DFT results

LaRh2Zn3 in P6/mmm, +2% uniaxial strain along [1-100], other dimensions held
functional: PET-MAD-S 1.6 (machine-learned potential)
strain energy: 2.522 meV atom⁻¹
axial stress under uniaxial loading (tensile positive): 2.291 GPa

CaMgVI6 in P312, No. 149
functional: TM
magnetization M: 0.33 μB per atom

Ir4Ni in R-3m, No. 166, -3% biaxial strain in the (0001) plane
functional: r2SCAN
atomic volume: 13.0 Å^3/atom

NiGeSb in R-3m, No. 166, on the lattice of NiSnSb
functional: SCAN
calculated band-gap energy: 0.00 eV

alpha-V2O5 in Pmmn
functional: r2SCAN
remark: without LO-TO splitting
top zone-centre optical mode: 1055 cm^-1
measured: highest zone-centre phonon = 992 cm⁻¹ (Raman spectroscopy)

IrZnCuGa in F-43m, No. 216
functional: LDA
electronic DOS in a window of about ±0.2 eV centered on the Fermi energy: 0.376 states/eV per atom
⟨v_F⟩: 8.247 10⁵ m/s

BaMg2O3 in Immm, at 12 GPa
functional: HSE06
calculated band-gap energy: 4.72 eV

Zr4Pt2CN in P-3m1
functional: PET-OMat-S (machine-learned potential)
elastic modulus C44: 66.32 GPa
ν_H: 0.364
longitudinal acoustic velocity (polycrystalline average): 4.824 km/s
polycrystalline transverse sound velocity: 2.231 km/s
Θ_D (elastic): 295.9 K

Ir7Ga in Fm-3m, No. 225
functional: MS-B86bl
remark: doubtful: it includes the strain energy of another functional's geometry
formation enthalpy: -0.07 eV/atom

TiVGe in Ima2, No. 46
functional: r2SCAN+D3(BJ)
electronic DOS in a window of about ±0.2 eV centered on the Fermi energy: 0.731 states/eV per atom

LiZrIn6 in P4/mmm, No. 123
functional: r2SCAN
resistivity ρ at 300 K: 26.6 micro-ohm cm

Sr4As2ClBr in P2/m, +2% biaxial strain in the (100) plane, other dimensions held
functional: r2SCAN
average nearest-neighbor distance: 3.160 Å
d_min(Cl–first shell): 3.366 Å
maximum distance from Cl to its first-shell neighbors: 3.367 Å